Simulation summary

| compound | symmetry | case | theory | remark | result | observed |
|---|---|---|---|---|---|---|
| AuCN | P6mm | - | rev-vdW-DF2 | - | magnetization M 0.00 μB/atom | - |
| CdBeSe₂ | I4̄2d | - | r²SCAN's bands fitted to HSE06's (with spin-orbit coupling) | - | input bandgap (HSE06+SOC) 2.65 eV | - |
| wolframite-type MnMoO4 | P2/c | temperature: 300, grain: 20 | Boltzmann equation in PET-OMat, on a structure that the potential relaxed and DFT didn't | - | average fractional linewidth Γ/ω at T = 300 K from the phonon BTE with an ML potential 2.70 %; fractional contribution of the wave-like channel to κ_ph at T = 300 K from the BTE using a machine-learning potential (MLP) 9.16 %; MLIP-BTE ratio of four-phonon to total scattering for heat-conducting modes at T = 300 K 5.3 %; thermal-conductivity-weighted median phonon mean free path at 300 K from the BTE with a machine-learning interatomic potential 10.2 nm | - |
| Li₃Ir₂In₃ | R3m | - | r²SCAN+rVV10 | - | atomic volume 16.2 Å3/atom | - |
| CuAlSnS₄ | P4₁22 | - | r²SCAN+rVV10 | - | bulk modulus B 91 GPa | - |
| AlSiCN | Pmn2₁ | - | HSE06 | - | calculated E_gap 4.03 eV | - |
| beta-HfMo₂O₈ | - | - | HSE06 | - | calculated minimum vertical gap between the valence and conduction bands 4.45 eV; calculated band gap in the presence of spin-orbit coupling 4.36 eV | - |
| CsIn₅S₈ | C2/m | - | HSE06 | - | calculated E_gap 2.37 eV | - |
| Cd2ZnTe3 | Imm2 | (100) surface | r²SCAN+rVV10 | - | surface energy per unit area 0.38 J m⁻² | - |
| tetradymite-type Sb₂Te₂Se | - | - | r²SCAN+rVV10 | - | atomic volume 31.2 Å3/atom | volume 30.32 Å³/atom (302 K, diffraction) |
| SrRuO₄ | I4₁/a | - | r²SCAN+U | - | largest site-resolved magnetic moment 0.81 μB; magnetization 0.00 T; energy advantage of parallel spin alignment over the best alternative arrangement -6 meV per magnetic atom | - |
| CsErS₂ | R3̄m | - | r²SCAN+rVV10 | 4f levels left out | calculated E_gap 2.42 eV | - |
| Y₂AlTe | Cmcm | - | Boltzmann equation in r²SCAN | - | relative coherence contribution to the lattice thermal conductivity at 300 K (BTE, r2SCAN) 1.72 %; mean relative spectral width of the phonon modes at 300 K from Boltzmann transport theory at the r²SCAN level 0.90 % | - |
| monticellite (CaMgSiO4) | Pnma | temperature: 300 | Boltzmann equation in the hybrid HSE06 | - | direction-averaged lattice thermal conductivity κ_lat at 300 K from the HSE06 phonon BTE 5.97 W/m-K; lowest directional lattice thermal conductivity at 300 K from the Boltzmann transport equation with HSE06 4.42 W/m-K; lattice thermal conductivity anisotropy ratio κ_max/κ_min at 300 K (BTE, HSE06) 1.53; average fractional linewidth Γ/ω at T = 300 K from the HSE06 phonon BTE 1.74 %; κ_C/(κ_P + κ_C) at 300 K (phonon BTE, HSE06) 7.35 % | thermal conductivity 3.19 W/(m K) (monticellite, 298 K) |
| HfSiS | P4/nmm | - | r2SCAN | - | bulk modulus B 140 GPa | - |
| RaGeO₃ | R3̄m | - | r2SCAN | - | bulk modulus B 122 GPa | - |
| La₃Cu₂ | C2/m | - | r2SCAN | - | formation energy -0.11 eV atom⁻¹ | - |
| Bi₂O₂S | Pnnm | - | r²SCAN+rVV10 | - | shear elastic modulus 26 GPa; E-modulus 69 GPa | - |
| HoIr₃Ge₇(112̄3) slab | R3̄c | - | r²SCAN+rVV10 | - | surface energy per unit area 1.44 J m⁻² | - |
| Ge₈Te₇Se | R3m | - | HSE06 | - | calculated E_gap 0.62 eV | - |
| BaYSi4N7 | P63mc | - | HSE06 | - | calculated minimum vertical gap between the valence and conduction bands 4.42 eV; ρ_calc 4.65 g/cc; ΔE vs. competing phases -14 meV/atom | optical gap 4.9 eV (for creating an exciton, at an unstated temperature, by diffuse reflectance), density 4.634 g/cm³ (powder, from X-ray cell) |
| Y₃Pd₂ | P4/mbm | - | r²SCAN+rVV10 | - | magnetization M 0.00 μB/atom | - |
| Sr2PtSi3 | P6/mmm | - | r2SCAN | - | magnetization M 0.00 μB/atom | - |
| AgCdInS₃ | C222₁ | start: r²SCAN, carriers: holes | G₀W₀@r²SCAN | - | G0W0 hole effective mass along the lightest direction 0.89 m₀; one-shot GW effective mass of holes in the heaviest direction 1.12 m₀; assured G0W0 hole DOS effective mass 1.20 m₀; hole complexity factor (G0W0) 1.3; assured Fermi surface complexity factor for holes from G0W0 1.3 | - |